First-principles data

Q: What does BLYP give for wurtzite ZnO [P63mc]?
A: The longitudinal acoustic velocity (v_L) is 5.83 km s⁻¹, the shear wave velocity is 2.93 km s⁻¹ and the Debye temperature is 418 K.
Experiment gives it a longitudinal speed of sound of 6.33 km/s, a transverse speed of sound of 2.86 km/s (298 K) and a Debye temperature of 416 K.

Q: What does vdW-DF-cx give for NaLiHSiB3O8 [P21/c]?
A: The incompressibility is 55 GPa.

Q: What does r2SCAN0 give for B1 RbI (geometry: r2SCAN-rVV10)?
A: The calculated electronic band gap is 5.9 eV.
In experiments on it, the band gap is 6.3 eV (rock salt, mostly low-temperature values).

Q: What does vdW-DF3-opt2 give for Mg2Si [Fm-3m]?
A: The a is 6.334 Å.
In the lab, it shows a = 6.34 Å (antifluorite).

Q: What does PBE0 give for sulvanite VCu3S4?
A: The calculated lowest direct bandgap is 3.12 eV.

Task: estimate the r2SCAN0 result for Cu2Cs3I5 [Pnma].
Answer: calculated electronic band gap 4.8 eV
Measurements on it find a band gap of 3.8 eV (single crystal).

Q: What does vdW-DF-cx give for calcite (CaCO3)?
A: The elastic stiffness coefficient c33 is 84.0 GPa, the elastic stiffness coefficient c44 is 34.5 GPa and the elastic stiffness coefficient c66 is 46.1 GPa.
In experiments on it, the C33 is 85.2 GPa (calcite), the C44 is 32.7 GPa (calcite, single crystal, 298 K) and the C66 is 43.7 GPa (calcite, single crystal).

Q: What does r2SCAN give for Ba2YCu3O7 [Pmmm]?
A: The elastic stiffness coefficient c33 is 163 GPa, the elastic stiffness coefficient c44 is 58.0 GPa and the elastic stiffness coefficient c66 is 97.1 GPa.

Task: estimate the RPBE result for Sc5Si3 [P6_3/mcm].
Answer: a 7.956 Å and cell length c 5.889 Å
In the lab, it shows a = 7.861, c = 5.812 Å (Mn5Si3 type).

Q: What does PBE0 give for high-temperature GeS2 (geometry: r2SCAN-rVV10) (remark: it relaxed far from the starting structure)?
A: The calculated electronic band gap is 4.2 eV.
In experiments on GeS2 (phase not stated), the band gap is 3.4 eV.

Task: estimate the PBE0 result for KAg2PS4 [I-42m].
Answer: calculated electronic band gap 3.1 eV
Experiment gives KAg2PS4 (I-42m) an optical gap of 2.92 eV (at an unstated temperature, from a Tauc plot).

Task: estimate the r2SCAN+D3 result for SrN6 [Fddd] (remark: of the electrons alone, at long wavelengths).
Answer: n 1.69 and linear birefringence 0.365

Q: What does HSE06, corrected for spin-orbit coupling give for Au2Sc [I4/mmm]?
A: The ΔH_f is -0.9 eV/atom.
As measured, it has a formation enthalpy of -250.2 kJ/mol (high-temperature direct synthesis calorimetry).

Q: What does HSE06+D3 give for Ba3GeS5 [Pnma]?
A: The ΔH_f is -1.9 eV/atom.

Q: What does AM05 give for hcp Tm [P6_3/mmc]?
A: The incompressibility is 48 GPa.
In experiments on Tm (P63/mmc), the bulk modulus is 44.5 GPa (hexagonal).

Q: What does optB86b-vdW give for rutile SnO2 [P42/mnm]?
A: The average volume per atom is 12 Å³ per atom.
In the lab, it shows a volume of 11.92 Å³/atom (diffraction).

Task: estimate the HSE06 result for KSb [P21/c].
Answer: ΔH_f -0.5 eV/atom
Experimentally, it has a formation enthalpy of -82.42 kJ/mol (298.15 K, National Bureau of Standards selected value).

Q: What does B3LYP give for anosovite-type Ta3N5 (using the r²SCAN-relaxed structure)?
A: The calculated electronic band gap is 2.6 eV.

Task: estimate the rVV10 result for InNd4SbS9 [P4_32_12].
Answer: ΔH_f -1.6 eV/atom

Q: What does r2SCAN0 give for BGO (Bi4Ge3O12)?
A: The electronic contribution to the dielectric constant is 3.74.
Measurements on Bi4Ge3O12 (I-43d) find an electronic permittivity of 4.33 (at room temperature, by infrared reflectivity, on a single crystal).

Q: What does revPBE+D3 give for Os2KO6 [Fd-3m]?
A: The spin moment per Os atom is 0.00 μB.

Task: estimate the r2SCAN+U result for CuBaB2O5 [C2].
Answer: spin moment per Cu atom 0.70 μB

Task: estimate the PBE0 result for VPbO3Cl [Pnma].
Answer: ΔH_f -2.0 eV/atom

Q: What does B3LYP give for PbFeO4B [Pnma]?
A: The calculated lowest direct bandgap is 3.52 eV.